DFT results

## cubic Zr2MoAu (space group Fm-3m, #225)
EAM (force field) results
volume: 20.4 Å³ per atom

## Sn3SiGe (space group R3m)
PBEsol results
volume: 29.1 Å³ per atom

## tetragonal Ta2Se (space group P4/nmm, #129)
r2SCAN+D3(BJ) results
volume: 18.7 Å³ per atom
expt.: volume 18.67 Å³/atom (diffraction)

## rhombohedral SrSnS2 (space group R-3m, #166)
HSE06 results
volume: 26.4 Å³ per atom

## Ca8Pd3Au (space group P422)
PBEsol results
volume: 26.9 Å³ per atom

## monoclinic InSeF (space group C2/m, #12)
HSE06+D3(BJ) results
volume: 20.5 Å³ per atom

## SrCdZn2Sn (space group Imm2)
r2SCAN results
volume: 23.6 Å³ per atom

## Au2AgZn (space group P4/mmm), at 3 GPa
PET-MAD-S 1.6 (machine-learned potential) results
volume: 16.2 Å³ per atom